First-principles data

According to PBE, the (001) surface of AlN in Fm-3m (8.1 Å film) (remark: doubtful: it includes the strain energy of another functional's geometry) has a surface energy σ of 1.23 J/m².
According to PBE0@PBE, a sheet of 3R-gallium selenide (3 layers) has a calculated smallest direct gap of 2.584 eV. Experiment gives GaSe (R3m) a band gap of 2.3 eV (film, doped, 3 layers, 77 K, Scanning tunnelling spectroscopy).
According to PBE, SrIn2As2 in P63/mmc has a formation enthalpy of -0.62 eV per atom.
At the PBE level, the (100) VFeSi$_{2}$ surface in P2$_{1}$, no. 4 (4.6 Å film) (remark: doubtful: it includes the strain energy of another functional's geometry) shows a surface energy σ of 1.94 J/m².
At the r2SCAN level, a neutral Ba vacancy (V$_{Ba}$) in barium aluminum tantalate in P4/mmm, no. 123 (40-atom cell, from the pure elements) shows an E$_{f}$ of 8.93 eV.
According to PBE+D3(BJ), P on the S site (P$_{S}$) (next to 3 W) in WNbS$_{4}$ in P$\bar{6}$m2, no. 187 (1 in 16) has a substitutional energy of 1.84 eV.
At the r2SCAN level, orthorhombic perovskite magnesium metagermanate shows a cell parameter a of 5.131 Å, a lattice parameter b of 7.232 Å, a cell parameter along the c axis of 4.942 Å, a mass per unit volume of 5.249 g/cm^3, an average nearest-neighbor distance of 1.920 Å and a smallest interatomic separation of 1.882 Å. Experiment gives MgGeO3 (ilmenite, R-3) a density of 4.97 g/cm³.
At the PBEsol level, a (010) film of PtTiSi$_{2}$ (about 9 Å thick (on the ordered crystal's own axes)) shows a calculated VBM–CBM gap of 0.00 eV.
According to PBE, a neutral N vacancy (V$_{N}$) in willemite-II silicon nitride in I$\bar{4}$3d, no. 220 (28-atom cell) has an average outward relaxation of the first-neighbor shell around the defect of -0.053 Å and a maximum host-atom displacement of 0.078 Å.
According to r2SCAN, ordered Zn$_{0.75}$Cd$_{0.25}$Te$_{0.25}$Se$_{0.5}$S$_{0.25}$ in Cm, no. 8 has an orientationally averaged effective hole mass (harmonic average) of 0.294 m0 and an excess enthalpy over a mechanical mixture of P$\bar{4}$2m Zn$_{4}$TeSe$_{2}$S and P$\bar{4}$2m Cd$_{4}$TeSe$_{2}$S of 13.29 meV atom⁻¹.
According to PBE+D3(BJ), AuLiI$_{4}$ in P2$_{1}$/c, no. 14 has an orientationally averaged effective hole mass (harmonic average) of 0.990 m0.
According to LDA, a neutral Cl vacancy (V$_{Cl}$) in a sheet of cadmium chloride (36-atom cell) (remark: doubtful: a missing or small moment may come from starting with too little spin, or none) has a calculated widest band gap in the vicinity of the Fermi level of 2.865 eV and a calculated gap between the highest occupied and lowest unoccupied levels of 0.000 eV.
According to PBEsol, the (11$\bar{2}$0) ZrSiC$_{2}$ surface in P3m1, no. 156 (6.6 Å film) (remark: doubtful: the cells may differ in a second way, such as a distortion that only some of them made, so their differences needn't come from the stated change) has a surface energy σ of 1.45 J/m².
According to SevenNet-l3i5 (machine-learned potential), the (10-11) surface of Au2In3Sn in R-3m (4.0 Å film) has a surface energy σ of 0.46 J/m².
According to r2SCANh+D4, a sheet of beta-indium monoselenide (2 layers) has an ionization potential (IP) of 6.20 eV.
According to PBE+D3(BJ), ordered InSe$_{0.5}$S$_{0.5}$ in Cm, no. 8 has a calculated smallest direct gap of 0.558 eV.
At the PW91 level, a sheet of hafnium nitride bromide shows a calculated widest band gap in the vicinity of the Fermi level of 2.068 eV and a calculated gap between the highest occupied and lowest unoccupied levels of 2.068 eV.
According to r2SCAN, the (001) surface of α-cristobalite SiO2 in P41212 (5.3 Å film) has an electron affinity χ of 3.96 eV. Experimentally, SiO2 (amorphous) has an electron affinity of 0.9 eV (300 K, approximate).
According to LDA, As on the Bi site (As$_{Bi}$) (site 1 of 3) in bismuth monotelluride in P$\bar{3}$m1, no. 164 (1 in 18) has a calculated gap between the highest occupied and lowest unoccupied levels of 0.046 eV.
According to PBEsol, the (001) surface of CoRu in Cmcm (9.8 Å film) has a magnetic moment of 0.52 μ_B/atom.
According to PBE, P on the C site (P$_{C}$) in Hf$_{2}$Ti$_{3}$C$_{2}$N$_{3}$ in I4/mmm, no. 139 (10% P) has a density of states within about 0.4 eV of the Fermi energy of 0.349 states/eV per atom.
According to HSEsol, nickel tungstate in P2/c, no. 13 (remark: not the ground state) has a calculated VBM–CBM gap of 3.06 eV. Measurements on it find a band gap of 2.97 eV (wolframite).
According to PBE, the (110) B2 LiMg surface (19.4 Å film) has a density of states within about 0.2 eV of the Fermi energy of 0.485 states/eV per atom.
According to SevenNet-0 (machine-learned potential), the (110) CsCl-type ruthenium aluminide surface (6.3 Å film) has a surface energy σ of 2.41 J/m².